Calculations on half-Heusler TaIrGe (+0.8% equibiaxial strain in (110)) with DD-PBE0 yield a calculated Eg^dir of 1.857 eV.
Calculations on orthorhombic indium gallium aluminum phosphide InGa₃Al₂P₆ in Pmm2 with HSE06 yield a calculated Eg^dir of 2.111 eV.
Calculations on LuAlO3 in R-3c with HSE06 yield a calculated Eg^dir of 6.947 eV.
Calculations on ε-InSe in P-6m2 (+1% axial strain in the [11-20] direction) with RS-DDH yield a calculated Eg^dir of 1.131 eV. When unstrained InSe (P-6m2) is measured, the band gap is 1.31 eV (4 K, near-band-edge photoluminescence peak).
Calculations on Sr2InNbO6 in Fm-3m with r2SCAN+D3(BJ)-ATM yield a calculated Eg^dir of 4.215 eV.
Calculations on Rb2SrMgSb2 in P-4m2 with vdW-DF3-opt1 yield a calculated Eg^dir of 0.995 eV.
With HSE06, we obtain for monoclinic ordered Cs₃AuI₀.₅Br₁.₅ in C2 a calculated Eg^dir of 3.888 eV.
Calculations on AlBN2 in Cm (+1% biaxial strain in the (010) plane, other dimensions held) with optB88-vdW yield a calculated Eg^dir of 2.852 eV.
With HSE06, we obtain for monoclinic ordered In₀.₂₅Ga₀.₂₅Al₀.₅P in Cm a calculated Eg^dir of 2.527 eV.
With HSE06, we obtain for tetragonal TaSbO₅ in P4/nmm a calculated Eg^dir of 4.450 eV.
Calculations on tetragonal ordered In₀.₅Ga₀.₃₇₅Al₀.₁₂₅Sb in P-4m2 with AK13 yield a calculated Eg^dir of 0.480 eV.
Calculations on alpha′-Ga₂S₃ in Cc (-1.5% [010] uniaxial strain, lateral dimensions fixed) with HSE06 yield a calculated Eg^dir of 2.941 eV, a strain energy per atom of 0.972 meV atom⁻¹ and an applied uniaxial stress (σ > 0 for tension) of -0.939 GPa. When unstrained Ga2S3 (Cc) is measured, the band gap is 2.8 eV.